{"formula": "spinel MgRh2O4", "sg": "Fd-3m", "xc": "LDA (VWN)", "calculated energy gap [eV]": 0.9}
{"formula": "Sc2H3F3", "sg": "R32", "case": "S substituting for F, 1 in 12", "xc": "DFT (PBE)", "total spin moment m_s of the cell [Bohr magnetons]": 1, "largest single-site spin moment (m_max) [Bohr magnetons]": 0.213}
{"formula": "GdLuO3", "sg": "Pnma", "xc": "SevenNet-l3i5 (machine-learned potential)", "mean atomic volume [Å³ per atom]": 14}
{"formula": "YScTa2O8", "sg": "P2", "case": "oxygen-site nitrogen (next to 1 Ta), 1/16 substitution", "xc": "DFT (PBE)", "energy of substitution [eV]": 5.3}
{"formula": "cobalt disilicide (CoSi2)", "case": "(111)-oriented slab, about 9 Å thick, with copper in place of the outermost silicon", "xc": "DFT (PBE)", "density of states within about 0.2 eV of the Fermi energy [states/eV per atom]": 0.356}
{"formula": "Li2TaNbO6", "sg": "R3", "xc": "DFT (PBEsol)", "incompressibility [GPa]": 121}
{"formula": "CsKTe3", "sg": "Cmc21", "xc": "DFT (PBE)", "wavenumber of the lowest-lying optical phonon at the Brillouin zone centre (negative if imaginary) [cm-1]": 27.93}
{"formula": "ZrTiSe4", "case": "selenium-site chlorine (next to 2 Ti and 1 Zr) in a sheet, 1/24 substitution", "xc": "DFT (PBEsol)", "lattice parameter a [Å]": 3.612, "lattice constant b [Å]": 6.258, "out-of-plane distance between the outermost atoms [Å]": 3.196, "⟨d_NN⟩ (dopant site, 3-fold coordination) [Å]": 2.633, "relative change in area per atom [%]": 0.205}
{"formula": "Zr2TiSe6", "sg": "C2/m", "case": "2D sheet, 2 monolayers", "xc": "r²SCAN+rVV10", "valence band maximum below the vacuum level [eV]": 5.7}
{"formula": "GeSi3", "sg": "C2/m", "case": "(100) surface, 19.0 Å film, hydrogen-capped", "xc": "HSE06@PBE", "calculated lowest direct band-gap energy E_dir [eV]": 1.475}
{"formula": "RhCuAl4", "sg": "I422", "case": "neutral missing rhodium atom, 24-atom simulation cell", "xc": "DFT (PBE)", "density of states within about 0.4 eV of the Fermi energy [states/eV per atom]": 0.416}
{"formula": "WMo3N2(100) surface", "sg": "Imm2", "case": "6.3 Å thick", "xc": "RPBE", "vacuum work function [eV]": 3.5}
{"formula": "Na3LiAgCl3Br2", "sg": "Imm2", "case": "(100) surface, 6.0 Å film", "xc": "PET-OMat-S (machine-learned potential)", "E_surf [J m-2]": 0.3}
{"formula": "tetragonal zirconium oxide sulfide", "xc": "DFT (PBEsol)", "mean atomic volume [Å³ per atom]": 13, "experiment": "ZrOS (P213): volume = 15.40 Å³/atom (diffraction)"}
{"formula": "InLiO(110) surface", "sg": "P4/mmm", "case": "6.4 Å thick", "xc": "DFT (PBE)", "mean nearest-neighbor separation [Å]": 2.130, "film thickness (nucleus to nucleus) [Å]": 4.676, "minimum interatomic distance [Å]": 1.959}
{"formula": "GeSi3O8", "sg": "Pmmm", "case": "neutral oxygen self-interstitial, 36-atom simulation cell", "xc": "DFT (PBEsol)", "largest host-atom relaxation distance [Å]": 0.702}